Calculated properties

* CuZrI6 (C2): r²SCAN+U+rVV10 largest spin moment within a sphere 0.28 μB
* NpMnTlTe<sub>3</sub> (P2<sub>1</sub>/m): r²SCAN+rVV10 largest spin moment within a sphere 4.23 μB
* Hf<sub>6</sub>CoN<sub>4</sub> (Cmcm): r²SCAN largest spin moment within a sphere 0.81 μB
* CoMgP (P4/nmm): r²SCAN largest spin moment within a sphere 0.81 μB
* TiAl3-type Pd<sub>3</sub>V: r²SCAN largest spin moment within a sphere 1.61 μB
* Cu3(TeO3)2Cl2 (C2/m): r²SCAN+U+rVV10 largest spin moment within a sphere 0.70 μB
* V<sub>2</sub>MgO<sub>4</sub> (Pbcm): r²SCAN+U largest spin moment within a sphere 1.47 μB, best other order less best altermagnet -67 meV per magnetic atom [measured: V2MgO4 (tetragonally distorted spinel, I-4m2): ordered moment 0.47 μB (for V, neutron diffraction)]
* Gd<sub>2</sub>C<sub>3</sub> (I-43d): r²SCAN largest spin moment within a sphere 7.02 μB, mean spin splitting in the top 1 eV of filled states 0.020 eV, mean spin splitting in the bottom 1 eV of empty states 0.025 eV, largest spin polarisation of a current 0.0 %, best other order less best altermagnet 15 meV per magnetic atom